wurtzite BAs in P63mc by DFT (PBEsol) → atomic volume 14 Å³ per atom [observed: BAs (F-43m): volume = 13.63 Å³/atom (diffraction)]